DFT results

BiSbSe2Te in R3m, #160, 2D form, 3-layer-thick film
functional: r²SCAN+D3(BJ)
remark: doubtful
electron affinity: 4.71 eV

R8 elemental silicon (10-11) surface in R-3, #148, 5.8 Å layer with hydrogen surface passivation
functional: PBE
electron affinity: 3.55 eV

MoTe2, sheet
functional: HSE06
electron affinity: 3.50 eV

Zn2PbGeO4, 2D form
functional: HSEsol
remark: doubtful
electron affinity: 2.27 eV

B-Ta2O5 in C2/c, (001) surface, 5.4 Å film
functional: SCAN
electron affinity: 4.75 eV
measured: Ta2O5 (phase not stated): electron affinity = 3.3 eV

α-PbO2-type SnO2 in Pbcn, (100) surface, 4.8 Å film
functional: HSE06@PBE
electron affinity: 6.42 eV
measured: SnO2 (P42/mnm): electron affinity = 4.8 eV

GeSe2O6 (010) surface in P21/c, #14, 7.0 Å thick layer
functional: LDA
electron affinity: 4.40 eV

Ge2STe (11-20) surface in R3m, #160, 8.0 Å thick layer
functional: PBEsol
electron affinity: 4.09 eV

Ga2AsSb in P3m1, (11-20) surface, 10.6 Å film
functional: PBEsol
electron affinity: 4.14 eV

CuPt-ordered Ga2PAs (11-20) surface, 11.8 Å thick layer
functional: r²SCAN
electron affinity: 4.06 eV

antifluorite dilithium selenide (111) surface, 6.9 Å thick layer
functional: PBE0@PBE
electron affinity: 0.94 eV

orthorhombic germanium(II) selenide, 2D form, 2-layer-thick film
functional: optB88-vdW
electron affinity: 3.72 eV
measured: GeSe (Pnma): electron affinity = 4.27 eV (ionisation energy less the band gap)

YN in Fm-3m, (001) surface, 14.5 Å film
functional: LDA
electron affinity: 3.46 eV

stishovite (SiO2) in P42/mnm, (100) surface, 8.5 Å film
functional: optB88-vdW
electron affinity: 4.48 eV
measured: SiO2 (phase not stated): electron affinity = 0.9 eV

behierite (BTaO4), (100) slab, 9.3 Å thick layer
functional: PBEsol
electron affinity: 4.29 eV

Pb4SnSeTe4 (11-20) surface in R3m, #160, 9.1 Å thick layer
functional: LDA
electron affinity: 4.20 eV

theta-aluminum(III) oxide (100) surface, 11.6 Å thick layer
functional: r²SCAN
electron affinity: 1.94 eV
measured: Al2O3 (phase not stated): electron affinity = 1.35 eV

InNbO4 (indium orthoniobate) in P2/c, #13, (001) slab, 10.3 Å thick layer
functional: LDA
electron affinity: 4.39 eV

InScO3 (001) surface in C2/m, #12, 13.1 Å thick layer
functional: PBEsol
electron affinity: 3.75 eV

WSSe, 2D form
functional: r²SCAN
remark: doubtful
electron affinity: 3.46 eV

Al3P2As (100) surface in Pmn21, #31, 5.9 Å thick layer
functional: LDA
electron affinity: 5.28 eV

cristobalite-type germanium(IV) oxide (001) surface in P41212, #92, 9.0 Å thick layer
functional: rSCAN
electron affinity: 5.66 eV

In2CTe (11-20) surface in R3m, #160, 5.9 Å thick layer
functional: WC
electron affinity: 4.20 eV

In2GaAlO6 (11-20) surface in R-3, #148, 7.9 Å thick layer
functional: HSE06@PBE
electron affinity: 4.84 eV